Relaxed structures from a DFT study of Rh on Si's site in Si2CN4 (Aea2)

They can include metastable forms and reference structures, such as a clean host or a free molecule. Learned potentials proposed many of the starting structures, and made any amorphous part.

A periodic cell (C24N96RhSi47, charge +1), relaxed in r2SCAN:
168
Lattice="0 -13.9259 0 0 0 -14.5487 10.9346 -6.963 -7.2743" pbc="T T T"
N 10.878 -8.311 -21.556
C 10.71 -7.131 -21.548
N 10.445 -19.857 -21.446
N 10.221 -16.954 -21.054
Si 7.675 -18.083 -19.393
Si 8.752 -9.795 -19.406
Si 10.418 -16.719 -19.343
N 8.38 -8.163 -19.2
C 8.208 -6.969 -19.175
N 8.043 -5.778 -19.1
N 10.804 -15.12 -19.028
N 7.531 -10.751 -18.657
N 10.274 -10.138 -18.667
N 8.892 -17.106 -18.649
Si 8.732 -16.747 -16.968
Si 7.689 -11.111 -16.979
Si 4.968 -9.772 -16.992
Si 10.424 -9.786 -16.983
Si 6.001 -4.139 -16.979
N 8.353 -15.126 -16.701
C 8.202 -13.931 -16.734
N 8.049 -12.736 -16.707
N 10.79 -8.162 -16.719
N 5.286 -8.145 -16.698
C 5.448 -6.949 -16.732
N 5.602 -5.755 -16.702
N 7.519 -17.723 -16.233
N 10.254 -17.102 -16.231
N 6.178 -10.736 -16.233
N 3.464 -10.194 -16.247
N 8.909 -10.144 -16.236
N 4.798 -3.146 -16.231
Si 7.676 -18.077 -14.558
Si 10.41 -16.738 -14.556
Rh 0.398 -11.309 -14.581
Si 6.01 -11.099 -14.559
Si 3.277 -9.792 -14.587
Si 8.748 -9.778 -14.561
Si 2.255 -4.159 -14.567
Si 4.952 -16.729 -14.549
N 2.816 -8.187 -14.367
C 2.757 -6.981 -14.395
N 2.699 -5.778 -14.377
N 5.312 -15.106 -14.272
N 10.785 -15.116 -14.289
C 5.468 -13.911 -14.31
N 5.616 -12.715 -14.288
N 8.369 -8.158 -14.293
C 8.211 -6.964 -14.319
N 8.052 -5.77 -14.283
N 6.164 -17.707 -13.808
N 8.891 -17.099 -13.816
N 2.111 -10.799 -13.799
N 7.523 -10.741 -13.809
N 4.781 -10.125 -13.811
N 10.264 -10.132 -13.808
N 0.719 -3.9 -13.805
N 3.435 -3.171 -13.799
Si 8.72 -16.733 -12.149
Si 2.21 -11.119 -12.103
Si 7.676 -11.1 -12.134
Si 4.936 -9.775 -12.128
Si 10.413 -9.768 -12.135
Si 0.562 -4.165 -12.108
Si 6.005 -4.145 -12.135
Si 3.284 -2.823 -12.121
C 10.916 -20.87 -11.877
N 8.322 -15.119 -11.874
C 2.731 -13.937 -11.87
C 8.186 -13.921 -11.9
N 8.049 -12.724 -11.861
N 5.298 -8.151 -11.867
N 10.777 -8.141 -11.856
C 5.462 -6.957 -11.896
N 5.622 -5.764 -11.864
N 2.891 -15.13 -11.848
N 2.558 -12.745 -11.838
C 0.02 -6.962 -11.801
N 0.17 -5.77 -11.78
N 7.525 -17.722 -11.387
N 10.25 -17.058 -11.398
N 0.687 -10.766 -11.377
N 6.159 -10.741 -11.387
N 3.425 -10.144 -11.373
N 8.898 -10.133 -11.383
N 2.072 -3.798 -11.376
N 4.799 -3.17 -11.378
Si 7.663 -18.105 -9.718
Si 4.954 -16.742 -9.702
Si 10.338 -16.661 -9.736
Si 0.535 -11.118 -9.691
Si 5.995 -11.107 -9.713
Si 3.267 -9.779 -9.695
Si 8.746 -9.802 -9.704
Si 2.226 -4.147 -9.695
C 5.483 -13.927 -9.466
C 10.927 -13.884 -9.466
C 2.749 -6.962 -9.454
C 8.231 -6.99 -9.456
N 8.029 -5.803 -9.47
C 0.008 -0.005 -9.463
N 5.338 -15.123 -9.429
N 10.559 -15.032 -9.424
N 0.16 -12.736 -9.423
N 5.63 -12.73 -9.441
N 2.895 -8.158 -9.426
N 8.447 -8.174 -9.373
N 2.601 -5.767 -9.422
N 6.164 -17.726 -8.954
N 2.05 -10.752 -8.951
N 7.511 -10.746 -8.962
N 10.253 -10.222 -8.958
N 4.783 -10.14 -8.955
N 0.706 -3.788 -8.959
N 3.438 -3.169 -8.955
N 8.892 -17.156 -8.946
Si 8.676 -16.729 -7.295
Si 2.204 -11.109 -7.274
Si 7.652 -11.108 -7.291
Si 10.42 -9.951 -7.283
Si 4.935 -9.779 -7.281
Si 5.999 -4.158 -7.278
Si 0.546 -4.144 -7.282
Si 3.279 -2.81 -7.28
C 8.143 -13.929 -7.066
N 2.902 -15.116 -7.004
N 8.256 -15.129 -7.046
C 2.741 -13.922 -7.032
N 2.579 -12.728 -6.995
N 8.022 -12.734 -7.029
N 5.311 -8.16 -7.006
C 0.009 -6.958 -7.042
C 5.464 -6.966 -7.035
N 0.166 -5.764 -7.006
N 5.618 -5.772 -7.001
N 7.523 -17.739 -6.525
N 0.688 -10.747 -6.525
N 6.156 -10.744 -6.531
N 8.905 -10.187 -6.532
N 3.421 -10.133 -6.531
N 2.064 -3.786 -6.537
N 4.797 -3.171 -6.535
Si 4.955 -16.735 -4.861
Si 0.527 -11.099 -4.852
Si 6.01 -11.103 -4.855
Si 3.276 -9.771 -4.858
Si 2.227 -4.137 -4.864
N 5.338 -15.114 -4.591
C 5.481 -13.918 -4.616
N 0.115 -12.708 -4.551
N 5.621 -12.721 -4.577
N 2.867 -8.16 -4.563
C 2.734 -6.96 -4.607
N 2.596 -5.763 -4.585
N 6.161 -17.713 -4.107
N 2.07 -10.783 -4.115
N 4.798 -10.121 -4.117
N 0.709 -3.768 -4.119
N 3.436 -3.156 -4.109
Si 0.589 -4.131 -2.452
Si 2.22 -11.105 -2.439
Si 3.296 -2.777 -2.44
N 2.963 -15.043 -2.216
N 0.35 -5.776 -2.167
C 2.629 -13.895 -2.128
N 2.263 -12.741 -1.974
N 0.733 -10.547 -1.743
N 2.067 -3.709 -1.673

A periodic cell (C24N96RhSi47, charge -3, atomic moments summing to 1.7 μB), relaxed in r2SCAN with forces of up to 0.12 eV/Å left:
168
Lattice="0 -13.9259 0 0 0 -14.5487 10.9346 -6.963 -7.2743" pbc="T T T"
N 10.879 -8.149 -21.645
N 10.192 -16.963 -21.065
C 10.789 -7.062 -20.991
N 10.636 -20.146 -20.121
Si 7.644 -18.116 -19.405
Si 10.377 -16.775 -19.444
Si 8.758 -9.785 -19.423
C 10.871 -13.949 -19.071
N 8.347 -8.184 -19.113
C 8.106 -7.001 -19.145
N 7.761 -5.848 -19.089
N 10.609 -15.118 -18.975
N 7.55 -10.776 -18.665
N 10.265 -10.152 -18.663
N 8.881 -17.22 -18.621
Si 8.724 -16.796 -16.983
Si 7.696 -11.13 -16.99
Si 4.942 -9.806 -16.976
Si 10.415 -9.764 -17
Si 5.974 -4.151 -16.975
C 8.196 -13.963 -16.757
C 5.453 -6.973 -16.751
N 8.307 -15.164 -16.729
N 8.077 -12.761 -16.722
N 5.349 -8.174 -16.733
N 10.772 -8.138 -16.733
N 5.559 -5.771 -16.709
N 7.491 -17.739 -16.213
N 10.239 -17.116 -16.214
N 6.184 -10.766 -16.24
N 3.437 -10.171 -16.249
N 8.91 -10.154 -16.236
N 4.762 -3.179 -16.224
Si 4.905 -16.737 -14.552
Si 6.021 -11.093 -14.554
Si 8.752 -9.787 -14.564
Si 7.641 -18.074 -14.54
Si 10.389 -16.756 -14.547
Rh 0.303 -11.939 -14.534
Si 3.238 -9.882 -14.546
Si 2.199 -4.203 -14.545
N 5.275 -15.108 -14.287
N 10.723 -15.109 -14.296
C 5.461 -13.916 -14.313
C 10.91 -13.92 -14.328
N 5.664 -12.728 -14.279
N 2.897 -8.207 -14.333
N 8.369 -8.161 -14.308
C 2.753 -7.015 -14.325
C 8.181 -6.97 -14.31
N 2.632 -5.808 -14.258
N 7.99 -5.781 -14.251
N 6.13 -17.699 -13.798
N 8.871 -17.119 -13.804
N 2.193 -10.903 -13.796
N 7.552 -10.764 -13.809
N 4.85 -10.08 -13.834
N 10.264 -10.127 -13.803
N 0.681 -3.852 -13.814
N 3.401 -3.19 -13.804
Si 2.186 -11.126 -12.17
Si 8.723 -16.749 -12.122
Si 7.692 -11.097 -12.125
Si 4.935 -9.784 -12.147
Si 10.426 -9.778 -12.118
Si 0.532 -4.186 -12.139
Si 5.972 -4.132 -12.123
Si 3.232 -2.795 -12.136
N 2.847 -15.114 -11.864
N 8.298 -15.12 -11.91
C 8.187 -13.921 -11.9
N 10.821 -8.16 -11.859
C 5.447 -6.954 -11.887
N 5.58 -5.754 -11.863
C 2.698 -13.911 -11.8
N 8.069 -12.721 -11.839
N 5.314 -8.15 -11.846
N 0.19 -5.798 -11.807
N 2.583 -12.724 -11.647
N 7.491 -17.714 -11.383
N 10.233 -17.078 -11.4
N 0.721 -10.662 -11.356
N 6.178 -10.731 -11.388
N 3.447 -10.15 -11.375
N 8.908 -10.129 -11.381
N 2.047 -3.801 -11.381
N 4.758 -3.154 -11.384
Si 7.652 -18.065 -9.699
Si 10.436 -16.861 -9.662
Si 4.915 -16.724 -9.71
Si 0.549 -11.08 -9.724
Si 6.026 -11.089 -9.713
Si 3.283 -9.788 -9.722
Si 8.769 -9.783 -9.693
Si 2.2 -4.144 -9.71
C 10.93 -13.998 -9.464
C 0.011 -13.903 -9.487
C 5.452 -13.904 -9.478
N 8.374 -8.161 -9.454
C 2.75 -6.958 -9.459
C 8.168 -6.973 -9.477
N 7.924 -5.793 -9.463
N 10.771 -15.187 -9.426
N 5.245 -15.091 -9.448
N 0.186 -12.714 -9.411
N 5.656 -12.717 -9.447
N 2.932 -8.147 -9.438
N 2.574 -5.764 -9.408
N 6.129 -17.685 -8.959
N 8.866 -17.128 -8.972
N 7.537 -10.748 -8.96
N 10.267 -10.171 -8.951
N 4.806 -10.129 -8.962
N 0.693 -3.769 -8.957
N 3.407 -3.168 -8.953
N 2.057 -10.721 -8.941
Si 8.743 -16.767 -7.273
Si 2.208 -11.078 -7.273
Si 7.713 -11.126 -7.284
Si 4.972 -9.777 -7.289
Si 10.453 -9.716 -7.273
Si 0.534 -4.136 -7.286
Si 5.976 -4.127 -7.282
Si 3.251 -2.804 -7.278
N 8.095 -15.158 -7.184
C 8.097 -13.957 -7.119
C 5.438 -6.948 -7.071
N 5.503 -5.745 -7.075
N 2.848 -15.109 -7.023
C 2.72 -13.908 -7.046
N 2.59 -12.711 -7.011
N 8.076 -12.745 -7.002
N 5.359 -8.152 -7.013
N 0.156 -5.763 -7.028
N 7.484 -17.755 -6.53
N 0.696 -10.72 -6.521
N 6.185 -10.749 -6.542
N 3.453 -10.123 -6.548
N 8.911 -10.145 -6.54
N 2.044 -3.786 -6.528
N 4.763 -3.147 -6.524
Si 6.035 -11.106 -4.867
Si 3.301 -9.797 -4.864
Si 4.916 -16.736 -4.841
Si 0.545 -11.078 -4.827
Si 2.198 -4.154 -4.85
N 0.153 -12.727 -4.659
N 5.233 -15.101 -4.566
C 0.021 -13.921 -4.639
C 5.449 -13.916 -4.619
N 5.656 -12.731 -4.614
N 2.944 -8.16 -4.603
C 2.763 -6.971 -4.635
N 2.585 -5.779 -4.615
N 2.099 -10.77 -4.16
N 6.134 -17.685 -4.092
N 4.822 -10.138 -4.119
N 0.684 -3.817 -4.102
N 3.404 -3.187 -4.098
Si 2.194 -11.147 -2.445
Si 0.523 -4.205 -2.417
Si 3.232 -2.838 -2.413
N 2.766 -12.762 -2.342
C 2.784 -13.958 -2.249
N 0.147 -5.83 -2.187
N 2.827 -15.164 -2.121
N 0.672 -10.933 -1.854
N 2.053 -3.863 -1.683

A periodic cell (C24N96RhSi47, charge -2, atomic moments summing to 0.8 μB), relaxed in r2SCAN with forces of up to 0.15 eV/Å left:
168
Lattice="0 -13.9259 0 0 0 -14.5487 10.9346 -6.963 -7.2743" pbc="T T T"
N 10.785 -8.19 -21.534
N 10.144 -16.859 -20.999
Si 7.665 -18.064 -19.375
Si 10.326 -16.619 -19.376
Si 8.746 -9.766 -19.439
N 8.34 -8.146 -19.206
C 8.181 -6.952 -19.168
C 10.878 -13.834 -19.016
N 8 -5.766 -19.047
N 10.577 -14.993 -18.891
N 7.549 -10.748 -18.667
N 10.254 -10.09 -18.658
N 6.132 -17.734 -18.626
N 8.841 -17.088 -18.583
Si 7.713 -11.106 -16.992
Si 4.984 -9.803 -17.029
Si 10.416 -9.728 -16.988
Si 5.978 -4.167 -16.951
Si 8.698 -16.745 -16.923
N 5.46 -8.185 -16.855
C 5.513 -6.985 -16.779
C 8.209 -13.93 -16.697
N 8.135 -12.726 -16.739
N 10.776 -8.1 -16.708
N 5.577 -5.784 -16.653
N 8.286 -15.129 -16.591
N 6.192 -10.771 -16.25
N 3.472 -10.122 -16.289
N 7.489 -17.735 -16.189
N 10.23 -17.092 -16.197
N 8.91 -10.112 -16.233
N 4.763 -3.183 -16.218
Si 4.929 -16.707 -14.556
Si 6.02 -11.078 -14.565
Si 8.758 -9.774 -14.551
Si 3.314 -9.68 -14.628
N 3.248 -7.977 -14.568
Si 7.646 -18.067 -14.514
Si 10.396 -16.75 -14.524
Si 2.214 -4.109 -14.517
Rh 0.423 -11.501 -14.399
C 2.919 -6.841 -14.372
N 5.362 -15.091 -14.332
N 10.759 -15.117 -14.25
C 5.495 -13.893 -14.329
C 10.931 -13.927 -14.327
N 5.642 -12.699 -14.265
N 8.39 -8.149 -14.267
C 8.193 -6.96 -14.277
N 7.997 -5.772 -14.225
N 2.634 -5.69 -14.125
N 6.129 -17.683 -13.788
N 8.878 -17.108 -13.78
N 7.547 -10.753 -13.818
N 2.082 -10.427 -13.811
N 4.836 -10.076 -13.839
N 10.267 -10.143 -13.797
N 0.692 -3.78 -13.798
N 3.408 -3.071 -13.801
Si 2.148 -10.931 -12.229
Si 4.944 -9.757 -12.155
Si 8.75 -16.758 -12.095
N 2.4 -12.63 -12.055
Si 7.681 -11.106 -12.14
Si 10.434 -9.815 -12.11
Si 0.553 -4.085 -12.121
Si 5.969 -4.105 -12.114
Si 3.271 -2.684 -12.125
C 2.687 -13.797 -11.98
N 2.977 -14.97 -11.851
C 8.216 -13.929 -11.882
N 8.037 -12.735 -11.866
N 5.322 -8.126 -11.855
C 5.438 -6.926 -11.892
N 5.547 -5.724 -11.869
N 8.395 -15.119 -11.843
N 10.852 -8.207 -11.819
N 0.242 -5.701 -11.783
N 7.49 -17.694 -11.373
N 10.258 -17.145 -11.377
N 6.169 -10.723 -11.402
N 0.676 -10.579 -11.371
N 3.449 -10.128 -11.377
N 8.903 -10.149 -11.389
N 2.054 -3.655 -11.374
N 4.775 -3.108 -11.366
Si 7.652 -18.11 -9.705
Si 4.942 -16.717 -9.682
Si 6.004 -11.085 -9.73
Si 0.535 -11.027 -9.732
Si 8.762 -9.814 -9.705
Si 3.282 -9.749 -9.72
Si 2.213 -4.088 -9.72
Si 10.46 -16.919 -9.65
N 7.826 -5.863 -9.614
C 0.014 -13.869 -9.511
C 5.451 -13.9 -9.468
N 0.188 -12.677 -9.526
N 5.592 -12.703 -9.479
N 2.925 -8.111 -9.456
C 8.149 -7.017 -9.518
C 2.754 -6.918 -9.508
N 2.585 -5.723 -9.504
N 10.803 -15.251 -9.38
N 5.3 -15.093 -9.395
N 8.431 -8.188 -9.403
N 7.521 -10.77 -8.978
N 2.048 -10.692 -8.959
N 10.253 -10.238 -8.958
N 4.801 -10.109 -8.972
N 0.701 -3.738 -8.959
N 6.147 -17.699 -8.939
N 8.901 -17.223 -8.948
N 3.425 -3.148 -8.935
N 9.876 -19.876 -7.356
Si 8.709 -16.763 -7.283
N 8.062 -15.165 -7.28
Si 2.206 -11.084 -7.295
Si 7.692 -11.149 -7.303
Si 4.97 -9.783 -7.293
Si 10.414 -9.783 -7.291
Si 0.54 -4.138 -7.294
Si 5.986 -4.14 -7.261
Si 3.261 -2.807 -7.257
C 8.077 -13.968 -7.173
C 10.302 -7.064 -7.204
C 2.726 -13.916 -7.056
N 2.582 -12.72 -7.078
N 0.169 -5.77 -7.073
N 2.868 -15.113 -6.981
N 8.073 -12.763 -7.023
N 5.365 -8.166 -7.002
C 5.467 -6.964 -7.044
N 5.56 -5.763 -7.024
N 6.173 -10.782 -6.559
N 3.447 -10.134 -6.563
N 7.48 -17.726 -6.498
N 0.698 -10.744 -6.526
N 8.893 -10.178 -6.548
N 2.047 -3.795 -6.525
N 4.769 -3.169 -6.507
Si 6.048 -11.138 -4.882
Si 3.303 -9.821 -4.879
Si 2.204 -4.185 -4.852
Si 4.921 -16.764 -4.824
Si 0.562 -11.129 -4.84
N 0.195 -12.778 -4.674
C 5.493 -13.954 -4.606
N 5.72 -12.771 -4.62
N 2.951 -8.19 -4.591
C 2.776 -7 -4.635
N 2.611 -5.805 -4.626
C 0.052 -0.045 -4.63
N 5.265 -15.136 -4.529
N 2.111 -10.807 -4.161
N 4.823 -10.185 -4.149
N 0.684 -3.873 -4.098
N 3.402 -3.206 -4.091
Si 2.265 -11.16 -2.456
Si 0.535 -4.258 -2.413
Si 3.236 -2.846 -2.414
N 2.868 -12.752 -2.272
C 2.841 -13.955 -2.228
C 0.037 -7.098 -2.159
N 0.205 -5.894 -2.166
N 2.836 -15.162 -2.133
N 0.733 -10.984 -1.847
N 2.048 -3.849 -1.667

A periodic cell (C24N96RhSi47, atomic moments summing to 0.8 μB), relaxed in r2SCAN with forces of up to 0.11 eV/Å left:
168
Lattice="0 -13.9259 0 0 0 -14.5487 10.9346 -6.963 -7.2743" pbc="T T T"
N 10.896 -8.307 -21.566
C 10.826 -7.148 -21.232
N 10.234 -17.039 -21.064
N 10.743 -19.91 -20.876
Si 7.658 -18.101 -19.389
Si 10.418 -16.776 -19.386
Si 8.759 -9.807 -19.415
N 8.415 -8.169 -19.21
C 8.178 -6.987 -19.165
N 10.755 -15.15 -19.06
N 7.927 -5.812 -19.065
N 7.531 -10.752 -18.658
N 10.274 -10.168 -18.669
N 8.897 -17.155 -18.647
Si 8.733 -16.758 -16.982
Si 7.687 -11.109 -16.981
Si 4.966 -9.753 -16.989
Si 10.425 -9.792 -16.994
Si 5.981 -4.11 -16.975
C 8.195 -13.934 -16.751
N 8.354 -15.129 -16.736
N 8.03 -12.739 -16.708
N 10.786 -8.163 -16.748
N 5.297 -8.12 -16.703
C 5.432 -6.921 -16.729
N 5.555 -5.722 -16.692
N 7.506 -17.712 -16.233
N 10.25 -17.108 -16.231
N 6.184 -10.713 -16.232
N 3.473 -10.179 -16.244
N 8.915 -10.15 -16.237
N 4.79 -3.095 -16.232
Si 7.66 -18.068 -14.562
Si 10.4 -16.735 -14.56
Rh 0.464 -11.417 -14.609
Si 6.014 -11.075 -14.557
Si 3.273 -9.789 -14.577
Si 8.751 -9.775 -14.565
Si 2.248 -4.15 -14.573
Si 4.938 -16.703 -14.545
N 2.835 -8.172 -14.356
C 2.771 -6.968 -14.4
N 2.715 -5.763 -14.397
N 10.751 -15.103 -14.302
C 5.458 -13.888 -14.3
C 10.928 -13.911 -14.317
N 5.618 -12.694 -14.293
N 8.367 -8.153 -14.31
C 8.192 -6.96 -14.328
N 8.011 -5.77 -14.287
N 5.29 -15.08 -14.245
N 6.153 -17.683 -13.809
N 8.885 -17.109 -13.82
N 2.15 -10.822 -13.794
N 7.534 -10.741 -13.807
N 4.8 -10.094 -13.811
N 10.264 -10.123 -13.807
N 0.714 -3.912 -13.81
N 3.427 -3.16 -13.797
Si 8.712 -16.731 -12.154
Si 2.219 -11.126 -12.109
Si 7.686 -11.093 -12.13
Si 4.941 -9.764 -12.127
Si 10.418 -9.751 -12.133
Si 0.558 -4.2 -12.118
Si 5.996 -4.128 -12.136
Si 3.265 -2.816 -12.121
C 10.91 -20.848 -11.882
N 8.261 -15.117 -11.938
C 8.171 -13.916 -11.918
N 10.789 -8.122 -11.87
C 5.462 -6.945 -11.891
N 5.601 -5.748 -11.874
N 2.851 -15.132 -11.84
C 2.734 -13.932 -11.833
N 2.618 -12.734 -11.758
N 8.075 -12.714 -11.842
N 5.32 -8.141 -11.845
C 0.004 -6.999 -11.821
N 0.179 -5.805 -11.782
N 7.517 -17.719 -11.386
N 10.239 -17.028 -11.402
N 0.71 -10.757 -11.362
N 6.166 -10.736 -11.389
N 3.433 -10.131 -11.372
N 8.902 -10.118 -11.383
N 2.07 -3.815 -11.377
N 4.791 -3.151 -11.38
Si 7.661 -18.097 -9.713
Si 4.949 -16.737 -9.701
Si 10.339 -16.631 -9.726
Si 0.541 -11.115 -9.693
Si 6.001 -11.104 -9.716
Si 3.271 -9.781 -9.696
Si 8.749 -9.803 -9.697
Si 2.22 -4.149 -9.695
N 10.421 -14.962 -9.495
C 0.012 -13.932 -9.471
C 5.475 -13.922 -9.47
C 10.874 -13.846 -9.486
N 5.622 -12.727 -9.458
C 8.209 -6.992 -9.455
N 8.014 -5.803 -9.462
N 5.328 -15.118 -9.419
N 0.171 -12.739 -9.404
N 2.901 -8.157 -9.42
N 8.411 -8.178 -9.384
C 2.752 -6.962 -9.445
N 2.604 -5.766 -9.405
N 6.154 -17.724 -8.956
N 7.519 -10.766 -8.962
N 10.252 -10.21 -8.956
N 4.792 -10.137 -8.954
N 0.704 -3.785 -8.954
N 3.432 -3.165 -8.959
N 8.89 -17.163 -8.948
N 2.053 -10.746 -8.942
Si 8.717 -16.779 -7.276
Si 2.203 -11.094 -7.264
Si 7.664 -11.143 -7.288
Si 10.43 -9.908 -7.277
Si 4.946 -9.782 -7.279
Si 5.994 -4.154 -7.277
Si 0.548 -4.135 -7.276
Si 3.276 -2.801 -7.285
C 8.143 -13.973 -7.059
N 8.258 -15.172 -7.02
N 2.902 -15.104 -7.019
C 2.737 -13.91 -7.032
N 8.004 -12.776 -7.041
N 2.57 -12.717 -6.981
N 5.331 -8.164 -7.002
C 5.452 -6.965 -7.043
N 0.166 -5.755 -6.997
N 5.57 -5.767 -7.022
N 7.517 -17.772 -6.526
N 6.163 -10.755 -6.533
N 0.687 -10.724 -6.522
N 8.908 -10.214 -6.533
N 3.428 -10.122 -6.532
N 2.064 -3.77 -6.533
N 4.792 -3.158 -6.536
Si 4.95 -16.714 -4.862
Si 6.007 -11.089 -4.851
Si 3.277 -9.76 -4.858
Si 2.228 -4.117 -4.857
Si 0.523 -11.072 -4.843
N 5.343 -15.093 -4.609
C 5.468 -13.895 -4.614
N 0.095 -12.685 -4.557
N 5.586 -12.696 -4.553
N 2.856 -8.144 -4.573
C 2.743 -6.941 -4.61
N 2.624 -5.741 -4.587
N 6.148 -17.689 -4.102
N 2.078 -10.775 -4.125
N 4.806 -10.088 -4.12
N 0.707 -3.757 -4.117
N 3.426 -3.115 -4.108
Si 2.18 -11.041 -2.428
Si 0.59 -4.118 -2.444
Si 3.28 -2.72 -2.437
N 2.932 -14.985 -2.212
C 2.579 -13.842 -2.098
N 0.378 -5.763 -2.148
N 2.197 -12.692 -1.93
N 0.735 -10.456 -1.748
N 2.068 -3.677 -1.674

A periodic cell (C24N96RhSi47, charge +2, atomic moments summing to 0.8 μB), relaxed in r2SCAN:
168
Lattice="0 -13.9259 0 0 0 -14.5487 10.9346 -6.963 -7.2743" pbc="T T T"
N 10.798 -8.298 -21.541
N 10.202 -16.95 -21.04
Si 7.672 -18.083 -19.391
Si 8.732 -9.796 -19.398
Si 10.402 -16.709 -19.323
N 8.348 -8.166 -19.193
C 8.211 -6.969 -19.181
N 8.088 -5.77 -19.122
N 10.816 -15.114 -19.044
N 7.518 -10.76 -18.654
N 10.256 -10.134 -18.66
N 8.878 -17.094 -18.641
Si 8.72 -16.745 -16.956
Si 7.679 -11.117 -16.977
Si 4.971 -9.774 -17
Si 10.409 -9.787 -16.976
Si 5.998 -4.149 -16.975
N 8.347 -15.127 -16.685
C 8.196 -13.932 -16.722
N 8.045 -12.737 -16.7
N 5.297 -8.154 -16.695
N 10.779 -8.164 -16.712
C 5.455 -6.958 -16.729
N 5.604 -5.764 -16.696
N 3.456 -10.176 -16.252
N 7.513 -17.729 -16.227
N 10.246 -17.105 -16.229
N 6.164 -10.749 -16.233
N 8.894 -10.144 -16.235
N 4.79 -3.162 -16.228
Si 7.671 -18.085 -14.552
Si 10.403 -16.741 -14.551
Rh 0.395 -11.275 -14.564
Si 6.009 -11.117 -14.56
Si 3.301 -9.757 -14.602
Si 8.737 -9.782 -14.559
Si 2.236 -4.14 -14.558
Si 4.949 -16.738 -14.549
C 2.755 -6.96 -14.365
N 5.311 -15.117 -14.273
N 10.782 -15.123 -14.279
C 5.466 -13.924 -14.31
N 5.61 -12.727 -14.285
N 2.882 -8.161 -14.345
N 8.361 -8.164 -14.279
C 8.205 -6.97 -14.308
N 2.629 -5.767 -14.336
N 8.047 -5.775 -14.272
N 6.155 -17.718 -13.806
N 8.882 -17.1 -13.813
N 2.065 -10.703 -13.801
N 7.515 -10.749 -13.806
N 4.772 -10.148 -13.81
N 10.251 -10.143 -13.808
N 0.71 -3.868 -13.792
N 3.429 -3.17 -13.797
Si 8.715 -16.737 -12.146
Si 2.2 -11.106 -12.103
Si 7.668 -11.107 -12.131
Si 4.934 -9.784 -12.128
Si 10.406 -9.776 -12.138
Si 0.549 -4.146 -12.098
Si 5.997 -4.15 -12.134
Si 3.281 -2.825 -12.119
N 2.536 -12.743 -11.988
N 2.891 -15.122 -11.863
C 2.723 -13.936 -11.94
C 8.186 -13.925 -11.884
N 8.04 -12.73 -11.851
N 5.289 -8.159 -11.877
N 10.777 -8.15 -11.862
C 5.449 -6.963 -11.902
C 10.918 -6.954 -11.871
N 5.605 -5.77 -11.868
N 8.335 -15.122 -11.846
C 0.019 -6.953 -11.813
N 0.163 -5.762 -11.797
N 7.517 -17.725 -11.387
N 10.248 -17.073 -11.399
N 0.674 -10.772 -11.382
N 6.15 -10.746 -11.385
N 3.417 -10.149 -11.374
N 8.89 -10.137 -11.383
N 2.062 -3.785 -11.371
N 4.793 -3.172 -11.374
Si 7.646 -18.112 -9.721
Si 4.943 -16.736 -9.698
Si 10.337 -16.687 -9.743
Si 0.525 -11.12 -9.684
Si 5.986 -11.102 -9.71
Si 3.256 -9.774 -9.694
Si 8.744 -9.803 -9.706
Si 2.216 -4.141 -9.691
C 5.475 -13.921 -9.466
C 2.737 -6.959 -9.461
C 8.222 -6.994 -9.459
N 7.954 -5.821 -9.473
C 0.002 -0.008 -9.463
N 5.324 -15.115 -9.435
N 10.62 -15.08 -9.369
N 0.162 -12.74 -9.434
N 5.628 -12.725 -9.436
N 2.88 -8.156 -9.436
N 8.506 -8.164 -9.374
N 2.591 -5.764 -9.43
N 2.042 -10.751 -8.955
N 7.498 -10.727 -8.959
N 4.772 -10.135 -8.958
N 0.693 -3.791 -8.958
N 3.429 -3.167 -8.951
N 6.16 -17.709 -8.949
N 8.899 -17.184 -8.945
N 10.243 -10.243 -8.95
Si 8.656 -16.727 -7.303
Si 2.197 -11.113 -7.276
Si 7.634 -11.103 -7.29
Si 10.395 -9.955 -7.276
Si 4.925 -9.779 -7.282
Si 5.989 -4.158 -7.276
Si 0.537 -4.149 -7.281
Si 3.272 -2.811 -7.276
N 10.409 -19.847 -7.228
N 8.245 -15.126 -7.084
C 8.132 -13.925 -7.093
N 8.012 -12.733 -7.053
C 10.655 -7.124 -7.137
N 2.902 -15.117 -6.997
C 2.741 -13.924 -7.03
N 2.579 -12.729 -6.999
N 5.309 -8.162 -7.009
C 0.006 -6.965 -7.036
C 5.462 -6.968 -7.038
N 0.166 -5.771 -7.004
N 5.619 -5.774 -7.004
N 7.516 -17.736 -6.523
N 0.68 -10.758 -6.528
N 6.138 -10.752 -6.531
N 8.886 -10.194 -6.523
N 3.409 -10.129 -6.535
N 2.055 -3.787 -6.538
N 4.789 -3.176 -6.529
Si 4.948 -16.745 -4.855
Si 0.524 -11.115 -4.857
Si 5.999 -11.116 -4.854
Si 3.268 -9.769 -4.863
Si 2.217 -4.143 -4.867
N 5.332 -15.127 -4.578
C 5.473 -13.931 -4.61
N 5.613 -12.733 -4.578
N 2.858 -8.163 -4.556
C 2.725 -6.964 -4.604
N 2.584 -5.767 -4.582
N 0.123 -12.719 -4.53
N 6.156 -17.729 -4.105
N 2.064 -10.785 -4.117
N 4.787 -10.129 -4.12
N 0.699 -3.777 -4.117
N 3.427 -3.17 -4.107
Si 2.249 -11.123 -2.453
Si 0.577 -4.145 -2.454
Si 3.29 -2.801 -2.44
N 2.938 -15.075 -2.197
C 0.007 -6.954 -2.176
N 0.32 -5.798 -2.184
C 2.658 -13.913 -2.129
N 2.348 -12.743 -1.983
N 0.736 -10.6 -1.753
N 2.057 -3.734 -1.673
